## K2Cr2O7 (C2/c, monoclinic)
HSE results
unit-cell edge length a: 13.26 Å
lattice constant b: 7.508 Å
unit-cell parameter c: 7.509 Å
observed: a = 13.06, b = 7.37, c = 7.43 Å (X-ray diffraction, on the paper's own axes)

## Zr3O (P6322, hexagonal), point defect Bi_{Zr}, 1 in 18
r²SCAN results
unit-cell edge length a: 5.669 Å
unit-cell parameter c: 5.220 Å
mean distance between the dopant and its 2 nearest neighbours: 2.780 Å
lattice volume change on a per-atom basis: 1.177 %

## β-InSe, point defect Mo_{In}, 1 in 16
r²SCAN+D3(BJ) results
unit-cell edge length a: 4.026 Å
unit-cell parameter c: 16.86 Å
mean distance between the dopant and its 4 nearest neighbours: 2.560 Å
lattice volume change on a per-atom basis: -0.790 %

## BaSrSn2Se4 (P2/m, monoclinic), point defect Bi_{Se} (next to 1 Ba, 3 Sn and 2 Sr), 1 in 16
GGA-PBEsol results
unit-cell edge length a: 7.604 Å
lattice constant b: 4.407 Å
unit-cell parameter c: 7.593 Å
mean distance between the dopant and its 6 nearest neighbours: 3.201 Å
lattice volume change on a per-atom basis: 1.125 %

## Zr5AlSb3 (P63/mcm, hexagonal)
r²SCAN results
unit-cell edge length a: 8.688 Å
unit-cell parameter c: 5.846 Å

## Pd8AuZn2 (Immm, orthorhombic)
GGA-PBEsol results
unit-cell edge length a: 4.044 Å
lattice constant b: 6.833 Å
unit-cell parameter c: 11.89 Å

## RaIn2P2 (P63/mmc, hexagonal), point defect Cd_{In}, 1 in 12
r²SCAN results
unit-cell edge length a: 4.239 Å
unit-cell parameter c: 18.70 Å
mean distance between the dopant and its 4 nearest neighbours: 2.693 Å
lattice volume change on a per-atom basis: 0.134 %

## HfAuAl (F-43m, cubic), point defect Zn_{Al}, 1 in 16
r²SCAN results
unit-cell edge length a: 6.250 Å
mean distance between the dopant and its 4 nearest neighbours: 2.756 Å
lattice volume change on a per-atom basis: 0.015 %